Simulation summary

Q: What does r2SCAN+SOC give for AlVTe<sub>2</sub>O<sub>8</sub> (P2<sub>1</sub>/c)?
A: The r2SCAN gap with the coupling is 2.94 eV.
When it is measured, the band gap is 2.9 eV (UV-vis diffuse reflectance).

Task: estimate the r2SCAN meta-GGA result for Ca6AgAl (I4/mmm).
Answer: electrons per atom (filled shells, Ag 4d) 9.9, band centre from the Fermi level (filled shells, Ag 4d) -4.75 eV, electrons per atom (filled shells, Al 3p) 3.5 and band centre from the Fermi level (filled shells, Al 3p) -1.17 eV

Q: What does r2SCAN meta-GGA give for intermetallic TaFe<sub>2</sub>Ir (P4/mmm)?
A: The energy of formation is -0.23 eV/atom.

Q: What does r2SCAN+rVV10 give for calcium lead iodide (CaPb<sub>2</sub>I<sub>6</sub>) (R-3m)?
A: The energy of formation is -1.10 eV/atom.

Q: What does r2SCAN+rVV10 give for bismuth antimonide (Bi<sub>3</sub>Sb) (R3m)?
A: The electrons per atom (filled shells, Bi 6s) is 1.9, the band centre from the Fermi level (filled shells, Bi 6s) is -10.93 eV, the electrons per atom (filled shells, Bi 6p) is 3.1, the band centre from the Fermi level (filled shells, Bi 6p) is -2.74 eV, the electrons per atom (filled shells, Sb 5s) is 1.8 and the band centre from the Fermi level (filled shells, Sb 5s) is -9.13 eV.

Q: What does r2SCAN meta-GGA give for intermetallic PdAgAuAl (P4mm)?
A: The electrons per atom (filled shells, Al 3p) is 2.3 and the band centre from the Fermi level (filled shells, Al 3p) is -4.60 eV.

Q: What does r2SCAN+rVV10 give for Li4BeI6 (Cc)?
A: The energy of formation is -1.16 eV/atom.

Task: estimate the r2SCAN meta-GGA result for strontium calcium yttrium sulfide (SrCa<sub>2</sub>YS<sub>4</sub>) (P2/m).
Answer: plasma frequency 3.46 eV, rms Fermi velocity 6.75 ×10⁵ m/s, resistivity times mean free path 28.0 ×10⁻¹⁶ Ω m², lowest plasma frequency 3.23 eV, highest plasma frequency 3.70 eV and resistivity times mean free path along best axis 25.4 ×10⁻¹⁶ Ω m²

Q: What does r2SCAN meta-GGA give for potassium uranium oxide (K<sub>2</sub>U<sub>2</sub>O<sub>7</sub>) (P2<sub>1</sub>/c)?
A: The hole mass (normal to the bc plane) is 2.3 m_e, the hole mass (along c) is 3.7 m_e and the hole mass (along b) is 4.5 m_e.

Q: What does r2SCAN+U shifted to the HSE06 gap give for lead vanadium fluoride (Pb<sub>2</sub>VF<sub>8</sub>) (C2/m)?
A: The refractive index at 589 nm (along b) is 1.69, the refractive index at 589 nm (at 53° from c) is 1.71 and the refractive index at 589 nm (at 33° from a) is 1.77.

Task: estimate the r2SCAN+rVV10 result for ordered Sr<sub>0.5</sub>Ca<sub>0.5</sub>Sb<sub>2</sub> (Pm).
Answer: states at the Fermi level 0.13 per eV per atom

Q: What does r2SCAN meta-GGA give for ZnSeO<sub>3</sub> (Pnma)?
A: The elastic constant (C11) is 169 GPa, the elastic constant (C12) is 63.8 GPa, the elastic constant (C13) is 66.9 GPa, the elastic constant (C22) is 141 GPa, the elastic constant (C23) is 66.8 GPa and the elastic constant (C33) is 147 GPa.

Q: What does r2SCAN meta-GGA give for Sr<sub>2</sub>AgO<sub>2</sub>F<sub>2</sub> (I4/mmm)?
A: The plasma frequency is 3.40 eV, the rms Fermi velocity is 9.40 ×10⁵ m/s, the resistivity times mean free path is 39.9 ×10⁻¹⁶ Ω m², the lowest plasma frequency is 0.00 eV, the highest plasma frequency is 4.16 eV and the resistivity times mean free path along best axis is 26.6 ×10⁻¹⁶ Ω m².

Task: estimate the r2SCAN meta-GGA result for intermetallic V<sub>5</sub>MnRu<sub>4</sub> (P4/mmm).
Answer: states at the Fermi level per eV per atom of its element (V 3d) 1.15, states at the Fermi level per eV per atom of its element (Mn 3d) 0.43 and states at the Fermi level per eV per atom of its element (Ru 4d) 0.58

Task: estimate the r2SCAN meta-GGA result for CuGa3 (P4/mmm).
Answer: states at the Fermi level 0.29 per eV per atom

Q: What does r2SCAN+SOC give for rubidium copper germanide (Rb<sub>3</sub>CuGe<sub>4</sub>) (Pmmn)?
A: The r2SCAN gap with the coupling is 1.16 eV.

Task: estimate the r2SCAN+rVV10 result for RbRu(NH<sub>3</sub>)<sub>6</sub>(ClO<sub>4</sub>)<sub>2</sub>Cl<sub>2</sub> (R-3).
Answer: electron density of states mass 20 m_e, effective density of conduction states at 300 K 2.3e+21 per cm³, distance to the next conduction band of its spin 3.16 eV, distance to the conduction bottom of the other spin 2.89 eV, hole density of states mass 20 m_e and effective density of valence states at 300 K 2.3e+21 per cm³

Q: What does r2SCAN+rVV10 give for gallium tin telluride (GaSn<sub>4</sub>Te<sub>5</sub>) (Immm)?
A: The interband ε2 (3 eV) is 17 and the interband ε2 (5 eV) is 2.5.

Q: What does r2SCAN meta-GGA give for GdZnAsO (P4/nmm)?
A: The mean field temperature is 11 K, the Curie Weiss temperature is -27 K, the magnon bandwidth is 0.84 meV and the fastest magnon speed is 0.18 km/s.

Task: estimate the r2SCAN meta-GGA result for LaZnGeF (P4/nmm).
Answer: electrons per atom (filled shells, Ge 4s) 1.5, band centre from the Fermi level (filled shells, Ge 4s) -8.79 eV, electrons per atom (filled shells, Ge 4p) 3.6, band centre from the Fermi level (filled shells, Ge 4p) -2.67 eV, electrons per atom (filled shells, F 2p) 5.5 and band centre from the Fermi level (filled shells, F 2p) -7.53 eV

Q: What does r2SCAN+rVV10 give for C<sub>2</sub>H<sub>10</sub>Cl<sub>4</sub>CuN<sub>2</sub> (P2<sub>1</sub>/c)?
A: The mean electron mass is 3.00 m_e.

Q: What does r2SCAN meta-GGA give for intermetallic V<sub>4</sub>Rh<sub>5</sub>Zn (P4/mmm)?
A: The mean Bader basin volume (V) is 9.7 Å³, the mean Bader basin volume (Rh) is 17.1 Å³ and the mean Bader basin volume (Zn) is 11.1 Å³.

Task: estimate the r2SCAN meta-GGA result for LuAl(BO<sub>3</sub>)<sub>2</sub> (R-3).
Answer: electron mass (in the ab plane) 1.4 m_e and electron mass (along c) 1.6 m_e

Q: What does r2SCAN meta-GGA give for intermetallic LaYGa<sub>2</sub> (Fm-3m)?
A: The plasma frequency is 4.06 eV, the rms Fermi velocity is 6.09 ×10⁵ m/s and the resistivity times mean free path is 20.0 ×10⁻¹⁶ Ω m².